DFT results

Q: What does GGA-PBEsol give for ordered RuCo₄In₂.₅Ga₀.₅ (I4/mmm, no. 139)?
A: The volume is 13.6 Å^3/atom.

Task: estimate the PET-MAD-S 1.6 (machine-learned potential) result for Al5Ga3N4P4 (P1).
Answer: volume 15.0 Å^3/atom

Task: estimate the PET-OMAD-S (machine-learned potential) result for TiW (Cmme).
Answer: volume 16.0 Å^3/atom

Q: What does AM05 give for CsO₃Cl (R3m, no. 160)?
A: The volume is 20.3 Å^3/atom.
In experiments on it, the volume is 19.67 Å³/atom (298 K, diffraction).

Task: estimate the r2SCAN+D3(BJ) result for HfZrTiTe6 (Cm).
Answer: volume 29.4 Å^3/atom

Q: What does r²SCAN give for Zn₂GeSe₄ (I4̄2d, no. 122)?
A: The volume is 23.8 Å^3/atom.

Task: estimate the r²SCAN result for Pt2Cu13 (P-1).
Answer: volume 12.0 Å^3/atom

Q: What does r2SCAN+D3(BJ)-ATM give for Rb₂AgBiCl₆ (I4/m, no. 87)?
A: The volume is 29.7 Å^3/atom.

Task: estimate the GGA-PBEsol result for Ni3ZnO7 (R-3).
Answer: volume 10.0 Å^3/atom

Task: estimate the SevenNet-l3i5 (machine-learned potential) result for CuAlSTe (Cc, no. 9).
Answer: volume 23.0 Å^3/atom

Task: estimate the PET-OMAD-S (machine-learned potential) result for V₃MoGe₈ (Immm, no. 71).
Answer: volume 14.4 Å^3/atom

Q: What does PET-OMAD-S+D3(BJ) (machine-learned potential) give for CsPbAs (R3m, no. 160)?
A: The volume is 34.2 Å^3/atom.

Q: What does BLYP give for InAu₂SbBi₂ (R3m, no. 160)?
A: The volume is 30.7 Å^3/atom.

Q: What does r2SCAN+rVV10 give for LaCoAl (Pbcm, no. 57)?
A: The volume is 19.5 Å^3/atom.

Task: estimate the GGA-PBEsol result for CaAuSb (P6₃mc, no. 186).
Answer: volume 23.7 Å^3/atom
When CaAuSb (P63/mmc) is measured, the volume is 23.85 Å³/atom (diffraction).

Task: estimate the GAM result for Mg₂Pd₃Sb (C2/m, no. 12).
Answer: volume 17.2 Å^3/atom

Q: What does LDA give for MoAl (P4/nmm)?
A: The volume is 14.8 Å^3/atom.

Task: estimate the r²SCAN result for Y₆As₅Bi (C2/m, no. 12).
Answer: volume 25.8 Å^3/atom

Task: estimate the MACE-MPA-0 (machine-learned potential) result for NiAs-type ScTe (P63/mmc).
Answer: volume 25.6 Å^3/atom

Task: estimate the vdW-DF3-opt2 result for Mg₃PdAl₃SnGe (P6̄, no. 174).
Answer: volume 18.8 Å^3/atom

Q: What does HSE give for Zr2RhCo (Cmcm)?
A: The volume is 17.1 Å^3/atom.

Task: estimate the r²SCAN result for WNi₆Ga (P4/mmm, no. 123).
Answer: volume 11.4 Å^3/atom

Task: estimate the HSE result for Cs2InCrI5Cl (I4mm) (remark: not the ground state).
Answer: volume 42.1 Å^3/atom

Q: What does r²SCAN give for BaPdAg2 (R-3m)?
A: The volume is 26.0 Å^3/atom.